Compound & Space group & Case & observed & Functional & Remark & B_0 [GPa] \\
\hline
AgAl2Ni2 & R-3m & - & - & PET-OMat-S (machine-learned potential) & - & 123 \\
CoFe & Pm-3m & on the lattice of BeCo & unstrained CoFe (alloy, Im-3m): bulk modulus 188 GPa (300 K, from dynamic elastic moduli) & DFT-PBE & - & 526 \\
C2SiTa & P63mc & - & - & PET-MAD-S 1.6 (machine-learned potential) & - & 206 \\
HfSi8Ti3 & C222 & - & - & PET-MAD-S 1.6 (machine-learned potential) & - & 129 \\
wurtzite zinc sulphide & - & - & bulk modulus 76.4 GPa (single crystal) & DFT-PBE & - & 69 \\
Co3IrRh2 & Cm & - & - & PET-OMat-S (machine-learned potential) & - & 161 \\
SnSi7 & P-4m2 & - & - & PET-OMat-S (machine-learned potential) & - & 77 \\
CoRuSi2Zr & I-4m2 & - & - & PET-OMat-S (machine-learned potential) & - & 177 \\
Cu2GdLaO4 & C2/m & - & - & SevenNet-0 (machine-learned potential) & - & 105 \\
NbP2Ta & Imm2 & - & - & DFT-PBE & - & 197 \\
CoFePd & I4mm & - & - & MACE-MPA-0 (machine-learned potential) & doubtful: it relaxed to a cell whose proportions differ from the given one's by over 8% & 154 \\
zinc blende SiSn & - & - & - & MACE-MPA-0 (machine-learned potential) & - & 70 \\
antiperovskite Cu3NPd & - & - & - & SevenNet-0 (machine-learned potential) & - & 140 \\
C3Ge2Si5 & R3m & - & - & PET-OMAD-S (machine-learned potential) & - & 125 \\
WMoN2 & Pmm2 & - & - & MACE-MPA-0 (machine-learned potential) & - & 439 \\
Ag5As & R32 & - & - & SevenNet-l3i5 (machine-learned potential) & - & 90 \\
GaAlNP & Pmm2 & - & - & DFT-PBE & - & 112 \\
ZrGeO4 & Cmmm & - & ZrGeO4 (I41/a): bulk modulus 238 GPa & SevenNet-0 (machine-learned potential) & - & 196 \\
TaAl & Cmmm & - & - & DFT-PBEsol & - & 167 \\
BaO6SrZr2 & P4/mmm & - & - & PET-OMat-S+D3(BJ) (machine-learned potential) & - & 156 \\
NiSi2 & Fm-3m & - & - & DFT-PBE & - & 143 \\
GePb3Se4 & Pm-3m & - & - & PET-MAD-S 1.6 (machine-learned potential) & - & 50 \\
CoCu & Cm & - & - & PET-OMat-S (machine-learned potential) & - & 166 \\
GeNi4Pt4Si7 & Pm & - & - & SevenNet-0 (machine-learned potential) & - & 163 \\
AlN & Fm-3m & at 10 GPa & AlN (rocksalt, Fm-3m) at ambient pressure: bulk modulus 221 GPa & DFT-PBEsol & - & 304 \\
Mo3N2V & C2/m & - & - & PET-OMat-S (machine-learned potential) & - & 273 \\
cubic barium tin oxide & - & - & bulk modulus 176 GPa (cubic perovskite, powder, 300 K, high-pressure synchrotron x-ray diffraction) & DFT-PBEsol & doubtful: two programs disagree under PBEsol & 151 \\
Ga4N3P & P-43m & - & - & DFT-PBEsol & - & 147 \\
AlAuSSe & Cc & - & - & PET-MAD-S 1.6+D3(BJ) (machine-learned potential) & - & 34 \\
Ge2CO6 & C2 & - & - & DFT-PBEsol & - & 74 \\
Al2As3Ga & P3m1 & - & - & GFN1-xTB (tight binding) & - & 63 \\
Co2IrTa & P4/mmm & - & - & DFT-PBEsol & - & 299 \\